Calculated properties

When Mn incorporated on the Cd sublattice in greenockite (CdS) (Mn doping level: 5.56%) is calculated with LDA, the lattice constant a is 4.071 Å, the lattice constant c is 6.638 Å, the mean distance from the doped site to its 4 nearest neighbours is 2.349 Å and the change in volume per atom is -1.144 %.
We ran PBEsol on zincblende AlP and found that its lattice constant a is 5.469 Å, its density is 2.353 g/cm³, its mean distance to the nearest neighbour is 2.368 Å and its shortest distance between two atoms is 2.368 Å. Experiment gives it a = 5.451 Å (cubic) and a density of 2.4 g/cm³ (cubic, 300 K).
We ran PBE on Al substituting for Sn in Pb2SnO4 [P42/mbc] (1 in 4) and found that its lattice constant a is 8.799 Å, its lattice constant c is 6.387 Å, its mean distance from the doped site to its 6 nearest neighbours is 1.982 Å and its change in volume per atom is -4.175 %.
We ran PBE on ordered HgTe0.5Se0.5 [P-4m2, No. 115] and found that its lattice constant a is 4.573 Å and its lattice constant c is 6.442 Å.
We ran PBEsol on ordered AlP0.5Sb0.5 [P3m1, No. 156] and found that its lattice constant a is 4.092 Å, its lattice constant c is 6.764 Å, its density is 3.500 g/cm³, its mean distance to the nearest neighbour is 2.451 Å and its shortest distance between two atoms is 2.381 Å.
When InTe [P63/mmc] is calculated with PBE+D3(BJ), the lattice constant a is 4.299 Å, the lattice constant c is 17.50 Å, the density is 5.746 g/cm³, the mean distance to the nearest neighbour is 2.814 Å and the mean spacing of the layers is 8.752 Å. Measurements on InTe (tetragonal, I4/mcm) find a density of 6.29 g/cm³.
We ran r2SCAN on Si substituting for As (site 1 of 4) in In5PAs4 [Cm] (1 in 12) and found that its lattice constant a is 7.430 Å, its lattice constant b is 4.290 Å, its lattice constant c is 17.67 Å, its mean distance from the doped site to its 4 nearest neighbours is 2.568 Å and its change in volume per atom is -0.175 %.
We ran PBEsol on GaAl4P2Sb3 [Cm, No. 8] and found that its lattice constant a is 7.192 Å, its lattice constant b is 4.154 Å and its lattice constant c is 17.17 Å.
We ran PBEsol on cuprite (Cu2O) and found that its lattice constant a is 4.223 Å. When it is measured, a = 4.26 Å (cubic).
When Te incorporated on the Cl sublattice in InCl [Cmcm, No. 63] (substitution level 1/12) is calculated with r2SCAN, the lattice constant a is 4.435 Å, the lattice constant b is 12.13 Å, the lattice constant c is 4.283 Å, the mean distance from the doped site to its 5 nearest neighbours is 3.067 Å and the change in volume per atom is -2.012 %.
We ran PBEsol on Ag substituting for Mn in MnN2O6 [Pa-3] (1 in 4) and found that its lattice constant a is 7.678 Å, its mean distance from the doped site to its 6 nearest neighbours is 2.414 Å and its change in volume per atom is 1.373 %.
We ran PBE on SrCaGe [Pnma] and found that its lattice constant a is 8.162 Å, its lattice constant b is 4.977 Å, its lattice constant c is 9.198 Å, its density is 3.562 g/cm³, its mean distance to the nearest neighbour is 3.143 Å and its shortest distance between two atoms is 3.066 Å. Measurements on it find a = 8.124, b = 4.949, c = 9.184 Å (single crystal, single-crystal X-ray diffraction, on the paper's own axes).
We ran PBE on ScAlO3 [C2/m, No. 12] and found that its lattice constant a is 12.74 Å, its lattice constant b is 3.137 Å, its lattice constant c is 5.890 Å, its density is 3.457 g/cm³, its mean distance to the nearest neighbour is 1.842 Å and its β of the conventional cell is 101.8 °. In experiments on ScAlO3 (perovskite, Pnma), the density is 4.28 g/cm³.
When alpha-quartz SiO2 [P3121, No. 152] is calculated with PBE, the lattice constant a is 5.029 Å, the lattice constant c is 5.518 Å, the density is 2.476 g/cm³, the mean distance to the nearest neighbour is 1.625 Å and the mean distance from Si to its 4 nearest neighbours is 1.627 Å. In experiments on it, a = 4.913, c = 5.405 Å (low quartz (α quartz)) and the density is 2.65 g/cm³ (α-quartz (low quartz)).
We ran PBE on monoclinic InTaO4 and found that its lattice constant a is 4.887 Å, its lattice constant b is 5.881 Å and its lattice constant c is 5.226 Å. In the lab, it shows a = 4.826, b = 5.775, c = 5.155 Å (wolframite, powder XRD, on the paper's own axes).
We ran PBEsol on Sb incorporated on the Si sublattice in ordered Sn0.5Si0.5O2 [Cmmm, No. 65] (substitution level 1/4) and found that its lattice constant a is 6.464 Å, its lattice constant b is 6.529 Å, its lattice constant c is 3.030 Å, its mean distance from the doped site to its 6 nearest neighbours is 2.076 Å and its change in volume per atom is 7.083 %.
We ran PBEsol on Ge substituting for P in hexagonal Li3P [P63/mmc] (under +2% of biaxial strain in the (0001) plane, 12.5% Ge) and found that its lattice constant a is 4.314 Å, its lattice constant c is 7.575 Å, its mean distance from the doped site to its 11 nearest neighbours is 2.701 Å and its change in volume per atom is 1.050 %.
When TiNbSi4 [F222, No. 22] is calculated with PBEsol, the lattice constant a is 4.783 Å, the lattice constant b is 8.258 Å, the lattice constant c is 8.567 Å, the density is 4.968 g/cm³, the mean distance to the nearest neighbour is 2.533 Å and the shortest distance between two atoms is 2.517 Å.
We ran PBE on a (010) slab of TiSi2 (approximately 10 Å thick) and found that its lattice constant a is 4.803 Å, its lattice constant b is 8.567 Å, its mean distance to the nearest neighbour is 2.523 Å and its height between the outermost atoms is 9.352 Å.
When Cd incorporated on the Al sublattice (site 3 of 3) in Ga3Al3N2P4 [Cm, No. 8] (Cd doping level: 11.1%) is calculated with LDA, the lattice constant a is 13.48 Å, the lattice constant b is 3.584 Å, the lattice constant c is 8.662 Å, the mean distance from the doped site to its nearest neighbour is 2.193 Å and the change in volume per atom is 0.711 %.
We ran PBE on Fe incorporated on the Zn sublattice in 2H-ZnS (Fe doping level: 25%) and found that its lattice constant a is 3.822 Å, its lattice constant c is 6.317 Å, its mean distance from the doped site to its 4 nearest neighbours is 2.338 Å and its change in volume per atom is -1.079 %.
When Fe incorporated on the In sublattice (site 2 of 3) in In3BAs4 [Pm, No. 6] (Fe doping level: 8.33%) is calculated with PBE, the lattice constant a is 6.797 Å, the lattice constant b is 3.985 Å, the lattice constant c is 7.224 Å, the mean distance from the doped site to its 4 nearest neighbours is 2.479 Å and the change in volume per atom is -2.618 %.
When Hf2Ga [I4/mcm, No. 140] is calculated with PBE, the lattice constant a is 6.703 Å, the lattice constant c is 5.295 Å, the density is 11.92 g/cm³, the mean distance to the nearest neighbour is 2.791 Å and the mean distance from Ga to its 10 nearest neighbours is 2.820 Å. In experiments on it, a = 6.69, c = 5.294 Å (diffraction).
We ran rev-vdW-DF2 on GeCrTe3 [R-3, No. 148] and found that its lattice constant a is 6.889 Å, its lattice constant c is 20.32 Å, its density is 6.054 g/cm³, its mean distance to the nearest neighbour is 2.610 Å and its mean spacing of the layers is 6.773 Å. In the lab, GeCrTe3 (R-3) shows a = 6.827, c = 20.562 Å (trigonal R-3 layered, single crystal, hexagonal setting, literature diffraction) and a density of 6.091 g/cm³ (trigonal, 293 K, calculated from X-ray cell).